formula, symmetry, system, lab value, method, remark, result
Na2H4NiSe2O10, P-1, +1% equibiaxial strain in (100), -, GGA-PBE, -, longest distance from Se to its first shell of neighbours 1.702 Å; strain normal to the (100) plane -0.734 %
Sc3Ta2N3O4, I-4m2, -, -, r²SCAN, -, density of states within about 0.4 eV of the Fermi level 0.402 states/eV per atom
Li4TaBiNb2O12, R3, uniaxial strain ∥ [0001]: +3%, -, rev-vdW-DF2, -, mean electron mass 2.27 electron masses
ZrW4Ti3Si8, Pm, "+1.5% [100] uniaxial strain, lateral dimensions fixed", -, r²SCAN, -, density of states within about 0.4 eV of the Fermi level 0.570 states/eV per atom; spin polarisation near the Fermi level 3.19 %; largest spin moment on one atom 0.278 μB
CdCu2ZnO4, Pmm2, -, -, GGA-PBEsol, -, density 7.423 g/cm³; mean distance to the nearest neighbour 2.095 Å; lattice constant a 3.026 Å; lattice constant b 4.431 Å; lattice constant c 6.156 Å; mean distance from the Cu site to its 6 nearest neighbours 2.142 Å
boron nitride, P-6m2, -, optical gap 6.04 eV (deep-UV cryogenic micro-photoluminescence of the exciton), GW (G0W0 from PBE), -, calculated band gap 5.95 eV
NbSi2C2Sn, P3m1, -, -, DFT-LDA, doubtful: it includes the strain energy of another functional's geometry, energy of formation 0.43 eV per atom
2H-indium arsenide, -, "[1-100], [11-20] shear strain component = +2.25%", -, DFT-LDA, -, mean distance to the nearest neighbour 2.607 Å; shortest distance from As to its first shell of neighbours 2.607 Å; longest distance from As to its first shell of neighbours 2.619 Å
sodium aluminum molybdate, P2, -, -, GGA-PBE, -, mean distance from the Na site to its 6 nearest neighbours 2.268 Å
ScAl5N6, P3m1, -, -, GGA-PBEsol, -, energy of formation -1.51 eV per atom
RuAg, P6_3/mmc, -, -, GGA-PBEsol, -, volume 14.9 Å³ per atom
LuCl3, P63/m, on the lattice of LaCl3, -, GGA-PBEsol, -, mean distance to the nearest neighbour 2.857 Å; mean distance from the Lu site to its 9 nearest neighbours 2.871 Å
perovskite rubidium manganese fluoride, -, -, -, r²SCAN, not the ground state, volume 15.2 Å³ per atom
Li2NbBiO6, R-3, +1.6% equibiaxial strain in (0001), -, GGA-PBEsol, -, lattice constant a 5.294 Å; lattice constant c 14.10 Å; density 5.994 g/cm³; mean distance to the nearest neighbour 1.994 Å; shortest distance from Li to its first shell of neighbours 1.981 Å; longest distance from Li to its first shell of neighbours 1.981 Å
Co3ZnF8, P2/m, -, -, r²SCAN, -, net moment 0.75 μB per atom
Ti2SiO2, I-4m2, -, -, LDA+U, -, volume 15.2 Å³ per atom
Cd3SeTe2, C222, -3% equibiaxial strain in (100), -, MACE-MPA-0 (machine-learned potential), -, volume 29.5 Å³ per atom
HfSc3N4, Pm-3m, uniaxial strain ∥ [001]: +1.5%, -, revPBE, -, "density of states within about 0.2 eV of the Fermi level 0.151 states/eV per atom; energy relative to the unstrained cell 2.725 meV/atom; uniaxial stress, positive in tension 4.806 GPa"
InB6N7, Fmm2, -, -, r²SCAN+rVV10, -, calculated smallest direct gap 3.844 eV
HgZnO2, P3m1, -, -, r²SCAN+rVV10, doubtful: it includes the strain energy of another functional's geometry, energy of formation -0.93 eV per atom
NaHg2, Fd-3m, -, -, WC, -, density of states within about 0.2 eV of the Fermi level 0.363 states/eV per atom
Li3InAs2Mo2O14, P-1, -, -, MACE-MPA-0 (machine-learned potential), -, lowest optical phonon at the zone centre (negative if imaginary) 61.80 cm⁻¹
W2MoN3, R32, "R32 ordering, 67% unlike pairs", -, GGA-PBEsol, -, volume 10.0 Å³ per atom
GaAl3As4, Cm, "[001], [010] shear strain component = +1.5%", -, r²SCAN, -, mean distance to the nearest neighbour 2.450 Å; shortest distance from As to its first shell of neighbours 2.448 Å; longest distance from As to its first shell of neighbours 2.467 Å